Simulation summary

Task: estimate the a calculation of Ce³⁺'s light (PBEsol ΔSCF and a learned potential's force constants) result for Ca2Si5N8 [Cc].
Answer: linewidth of each of the two Ce(III) emission sub-bands at 300 K 238 meV

Task: estimate the a calculation of Ce³⁺'s light (r2SCAN+U ΔSCF and a learned potential's force constants) result for C3S [P4/ncc].
Answer: linewidth of each of the two Ce(III) emission sub-bands at 300 K 274 meV

Q: What does a calculation of Ce³⁺'s light (r2SCAN+U ΔSCF and a learned potential's force constants) give for LaLuB2O6 [P2_1/c]?
A: The linewidth of each of the two Ce(III) emission sub-bands at 300 K is 269 meV.

Task: estimate the a calculation of Ce³⁺'s light (r2SCAN+U ΔSCF and a learned potential's force constants) result for SrAl2S4 [Fddd].
Answer: linewidth of each of the two Ce(III) emission sub-bands at 300 K 121 meV